First-principles data

According to DFT-r2SCAN, Ni3CuGa3Al (R3) has a volume of 12 Å³ per atom. According to DFT-r2SCAN, PdIrSi (#216) has a volume of 15 Å³ per atom. According to DFT-r2SCAN, MgTlLiNaSbSe<sub>4</sub> (#160) has a volume of 25 Å³ per atom. At the DFT-r2SCAN level, Mo<sub>3</sub>Ti<sub>3</sub>Te<sub>2</sub>Se<sub>5</sub>S<sub>5</sub> (#8) shows a volume of 22 Å³ per atom. According to DFT-r2SCAN, CuNi<sub>3</sub>Ti (#164) has a volume of 11 Å³ per atom. At the r²SCAN+rVV10 level, B2 PdLu shows a volume of 20 Å³ per atom. In the lab, it shows a volume of 20.04 Å³/atom (diffraction). At the r²SCAN+D4 level, Sb<sub>8</sub>Te<sub>3</sub> (#166) shows a volume of 34 Å³ per atom. At the r²SCAN+rVV10 level, tetragonal CsPdGa₄Ge₂ (P4/mmm, no. 123) shows a volume of 21 Å³ per atom.